Task: estimate the PBEsol+D3 result for LiSe2O2Cl (space group Imm2).
Answer: volume 20.7 Å³ per atom

Task: estimate the r²SCAN result for K₂AgF₄ (potassium tetrafluoroargentate(II)) (space group No. 139) (-1.5% biaxial strain in the (110) plane).
Answer: volume 17.3 Å³ per atom
As measured, unstrained K2AgF4 (Cmce) has a volume of 17.95 Å³/atom (200 K, diffraction).

Q: What does LDA give for ZnMnSeTe (space group No. 166) (spins ferromagnetic)?
A: The volume is 19.0 Å³ per atom.

Task: estimate the PBE+D3(BJ) result for NbMo₃S₈ (space group No. 187).
Answer: volume 17.6 Å³ per atom

Task: estimate the PET-OMat-S (machine-learned potential) result for rock-salt mercuric telluride (space group No. 225) (started as rocksalt).
Answer: volume 29.1 Å³ per atom
Measurements on HgTe (F-43m) find a volume of 33.85 Å³/atom (diffraction).

Task: estimate the MACE-MPA-0+D3(BJ) (machine-learned potential) result for YSc6N7 (space group C2/m) (-2% biaxial strain in the (010) plane).
Answer: volume 11.3 Å³ per atom

Task: estimate the RPBE result for Pb2BiNbO6 (space group Amm2) (-3% biaxial strain in the (010) plane) (remark: doubtful: it relaxed to a cell whose proportions differ from the given one's by over 8%).
Answer: volume 18.8 Å³ per atom

Q: What does PW91 give for Tl₄Au₆S₅ (space group No. 157)?
A: The volume is 27.9 Å³ per atom.

Task: estimate the PET-OMat-S (machine-learned potential) result for B2 FeRh (space group Pm-3m).
Answer: volume 13.5 Å³ per atom
When FeRh (Pm-3m) is measured, the volume is 13.41 Å³/atom (diffraction).

Q: What does MACE-MPA-0 (machine-learned potential) give for WMo₃N₄ (space group No. 187) (-4.5% uniaxial strain along [0001])?
A: The volume is 9.7 Å³ per atom.

Q: What does PBE give for Mn₂FeP₁₂ (space group No. 2)?
A: The volume is 14.7 Å³ per atom.

Q: What does MACE-MPA-0 (machine-learned potential) give for B₂NP (space group No. 8) (-1.5% biaxial strain in the (001) plane)?
A: The volume is 8.7 Å³ per atom.

Task: estimate the PBEsol result for Hf5TiN6 (space group P4/mmm) (-2% uniaxial strain along [100]).
Answer: volume 11.0 Å³ per atom

Q: What does rSCAN give for KAlSiO₄ (space group No. 159)?
A: The volume is 14.3 Å³ per atom.
In the lab, KAlSiO4 (P31c) shows a volume of 14.32 Å³/atom (diffraction).

Task: estimate the PET-OMat-S+D3(BJ) (machine-learned potential) result for ZnGeN₂ (zinc germanium nitride) (space group No. 14).
Answer: volume 12.1 Å³ per atom
When ZnGeN2 (Pna21) is measured, the volume is 11.40 Å³/atom (diffraction).

Task: estimate the PBE result for ilmenite-type NaNbO3 (space group R-3) (+2% uniaxial strain along [11-20]).
Answer: volume 13.4 Å³ per atom
As measured, unstrained NaNbO3 (R-3) has a volume of 12.83 Å³/atom (diffraction).